Calculated properties

GGA-PBEsol predicts that Si2CSn in Fmm2 (biaxially strained by +1.2% in the (001) plane) has a volume of 18.8 Å3/atom.

PET-OMAD-S (machine-learned potential) predicts that Ti2CSi MAX phase has a formation energy per atom of -0.90 eV per atom.

LDA gives Hf2Sn in I4/mcm an electronic DOS in a window of about ±0.2 eV centered on the Fermi energy of 0.400 states/eV per atom.

LDA predicts that TaMoS3Te in P3m1 (+2% biaxial strain in the (0001) plane) has a total magnetic moment per atom of 0.00 μB per atom.

MACE-MPA-0 (machine-learned potential) gives Ni3In2Sn in P6/mmm a single-crystal elastic constant C44 of 41.30 GPa, a ν_VRH of 0.292, a longitudinal sound velocity vl (polycrystalline) of 4.560 km s⁻¹, a transverse acoustic velocity vT in polycrystalline form of 2.472 km s⁻¹ and a Debye temperature from elastic wave velocities of 316.4 K.

HSE06 gives Pt2Mo-type VNi2 in Immm (+3% uniaxial strain along [001]) an electronic DOS in a window of about ±0.2 eV centered on the Fermi energy of 0.587 states/eV per atom, an average vF of 5.047 10⁵ m/s, an E(ε) − E(0) of 7.044 meV/atom and a uniaxial stress (+ tensile, − compressive) of 6.649 GPa.

r²SCAN-L predicts that TaPd2 in Cmcm (remark: doubtful) has an electronic DOS in a window of about ±0.2 eV centered on the Fermi energy of 0.522 states/eV per atom.

HSE06+D3(BJ) predicts that In4Se3S in R3m (ε = +1% along [11-20], all other strain components zero) (remark: without LO-TO splitting) has an ω_max(Γ) of 274 cm-1.

GGA-PBEsol predicts that MnCu4In in F-43m (ε = +3% along [110], all other strain components zero) has an electronic DOS in a window of about ±0.2 eV centered on the Fermi energy of 0.314 states/eV per atom, a degree of spin polarisation around EF of 36.00 %, a largest local magnetic moment (spin contribution) of 3.988 Bohr magnetons, an E(ε) − E(0) of 7.080 meV/atom and a uniaxial stress (+ tensile, − compressive) of 5.478 GPa. When unstrained MnCu4In (P63mc) is measured, the ordered moment is 4.5 μB (for Mn, at 22 K, by neutron diffraction).

PET-MAD-S 1.6 (machine-learned potential) predicts that LaGa2 in I4_1/amd (remark: without LO-TO splitting) has an ω_max(Γ) of 215 cm-1.

vdW-DF2 predicts that BaRh2GeAs in I4mm (biaxially strained by +3% in the (001) plane) has a volume of 24.4 Å3/atom.

GGA-PBEsol gives NbCoNiSi2 in I-4m2 a lowest Γ-point phonon frequency excluding acoustic modes (imaginary reported as negative) of 156.7 cm-1.

TM predicts that WV3C4 in Amm2 (remark: doubtful: the cell isn't fully relaxed) has an electronic DOS in a window of about ±0.2 eV centered on the Fermi energy of 0.732 states/eV per atom.

GGA-PBEsol predicts that FrLuSe2 in R-3m (remark: without LO-TO splitting) has an ω_max(Γ) of 167 cm-1.

MACE-MPA-0 (machine-learned potential) predicts that CaCdZn3Se5 in Imm2 has a lowest Γ-point phonon frequency excluding acoustic modes (imaginary reported as negative) of 23.09 cm-1.

r²SCAN predicts that MgTe in F-43m has an average high-frequency dielectric constant of 4.959, a long-wavelength refractive index n∞ averaged over polarisation directions of 2.227 and a Δn (ne − no) of 0.000.

HSE06 gives ScZrRuRh in F-43m (remark: without LO-TO splitting) an ω_max(Γ) of 260 cm-1.

HSE06 gives TaVC in Cm an electronic DOS in a window of about ±0.2 eV centered on the Fermi energy of 0.292 states/eV per atom.

CAM-B3LYP predicts that Cd2AsI in I-42d (at a pressure of 3 GPa) has a theoretical VBM–CBM gap of 3.95 eV.

SevenNet-0 (machine-learned potential) gives In7Sn3 in C2/m (remark: doubtful: it relaxed to a cell whose proportions differ from the given one's by over 8%) a shear modulus (VRH average) of 2.45 GPa, a Hill-averaged Young's modulus of 7.16 GPa, a ν_VRH of 0.464, a longitudinal sound velocity vl (polycrystalline) of 2.284 km s⁻¹, a transverse acoustic velocity vT in polycrystalline form of 0.594 km s⁻¹ and a Debye temperature from elastic wave velocities of 66.63 K.

r²SCAN gives CaMg2Sb2 in P-3m1 (+1% uniaxial deformation along [11-20]) an a-axis length of 4.664 Å, a cell parameter along the c axis of 7.562 Å, a theoretical density of 3.848 g/cm^3, an avg. NN distance rNN of 2.933 Å, a min. Ca–1NN distance of 3.268 Å and a largest Ca–ligand distance in the first coordination shell of 3.288 Å. Experimentally, unstrained CaMg2Sb2 (Al2CaSi2 type, P-3m1) has a = 4.66, c = 7.58 Å (X-ray diffraction) and a density of 3.95 g/cm³ (direct density measurement).

HSE06 predicts that Al8N5P3 in P3m1 (on the lattice of Ga8N5P3) has an electronic DOS in a window of about ±0.4 eV centered on the Fermi energy of 0.019 states/eV per atom.

HSE06 gives YScCu6 in P4/mmm a theoretical VBM–CBM gap of 0.00 eV.

BEEF-vdW gives Zr3MnO in Pm-3m a total magnetic moment per atom of 0.55 μB per atom.

GGA-PBEsol gives Mo2RhAl in Pmmm a volume of 14.5 Å3/atom.

r²SCAN gives Al3BSbAs3 in Amm2 a direction-averaged hole mass mh (harmonic mean) of 0.239 m_e, a maximum zone-centre vibrational frequency of the computational cell of 541.6 cm-1 and an energy relative to the composition-weighted average of Al3BSb4 and Al3BAs4 in their Amm2 forms of -48.44 meV/atom.

r²SCAN+SOC predicts that Ti2TaNbC4 in P2/m has a volume of 10.7 Å3/atom.

HSE12s gives TaSi in I4_1md (lattice fixed to that of TaAs) an electronic DOS in a window of about ±0.2 eV centered on the Fermi energy of 0.708 states/eV per atom and an average vF of 2.682 10⁵ m/s.

WC gives Ba2Cu3S5 in Cmmm a volume of 23.5 Å3/atom.

HSE06 gives YTlSe2 in P6_3/mmc (biaxially strained by +1% in the (0001) plane) a theoretical VBM–CBM gap of 1.81 eV.

PET-OMat-S (machine-learned potential) gives Ru7Pd in Im-3m a volume of 14.4 Å3/atom.

r²SCAN gives LuVS4 in C2/c a theoretical density of 5.014 g/cm^3, an avg. NN distance rNN of 2.336 Å, an a-axis length of 7.558 Å, a b-axis length of 13.10 Å, a cell parameter along the c axis of 5.879 Å and an angle between the a and c axes of the conventional cell of 126.3 degrees.